Calculated properties

At the MEAM (force field) level, Fe₂Mn (C2/m) (+1.5% biaxial strain in the (001) plane) shows a mean atomic volume of 12.1 A^3/atom. At the PET-OMat-S (machine-learned potential) level, Cu₃TeS₃Cl (R3m) shows a mean atomic volume of 20.4 A^3/atom. When Cu3TeS3Cl (R3m) is measured, the volume is 20.25 Å³/atom (diffraction). According to PBEsol, HgNdMgRb (F4̄3m) (remark: not the ground state) has a mean atomic volume of 32.7 A^3/atom. At the PET-OMat-S (machine-learned potential) level, W₂CdMgO₈ (P2) shows a mean atomic volume of 12.4 A^3/atom. According to r2SCAN, GeC (P3m1) (-1.5% biaxial strain in the (0001) plane) has a mean atomic volume of 11.6 A^3/atom. At the MACE-MPA-0 (machine-learned potential) level, Mo₅B₆ (Cmmm) (+3% biaxial strain in the (001) plane) shows a mean atomic volume of 10.3 A^3/atom. According to PBEsol, α-cristobalite SiO2 (P41212) (+2.4% uniaxial strain along [100]) has a mean atomic volume of 15.4 A^3/atom. In experiments on unstrained SiO2 (P41212), the volume is 14.36 Å³/atom (301 K, diffraction). According to LDA, beta-MnO2 (P42/mnm) (remark: not the ground state; doubtful) has a mean atomic volume of 8.7 A^3/atom. Experiment gives it a volume of 9.25 Å³/atom (diffraction).